Within HSE06@PBE, Ga₂AlPAs₂ [P3m1, No. 156] ((112̄0) plane strained biaxially by -0.75%) is found to have a computed band gap Eg of 1.84 eV.
TaMoAs₂I₂ [Cm, No. 8] (+2% axial strain in the [010] direction) was studied in PBE+D3(BJ) (remark: doubtful), where its N(E) within ~0.2 eV of EF equals 0.383 states/eV per atom.
Within r²SCAN, GaInO₃ [R32, No. 155] (+1.5% axial strain in the [0001] direction) is found to have an average volume per atom of 11.3 Å³/atom. Experimentally, unstrained GaInO3 (P63/mmc) has a volume of 11.42 Å³/atom (diffraction).
Within PET-OMAD-S (machine-learned potential), Ga3AlP4 [Amm2] (-1% biaxial strain in the (001) plane) is found to have a strain energy of 1.522 meV per atom and an average of the two in-plane principal stresses (tension taken as positive) of -1.220 GPa.